Simulation summary

HSE06 gives yttrium molybdenum sulfide (YMoS3) (space group No. 148) a calculated band gap of 2.11 eV.
HSE06 predicts that AgIn7Ge7O24(SO4) (space group No. 1) has a calculated band gap of 1.59 eV.
an optimally tuned hybrid with spin-orbit coupling gives Ag2AlBSe4 (space group I-4) a calculated band gap of 2.83 eV.
HSE06 gives indium arsenide (InAs) a calculated band gap of 0.42 eV. In the lab, InAs (F-43m) shows a band gap of 0.41 eV (0 K, zero-temperature Varshni value quoted from the literature).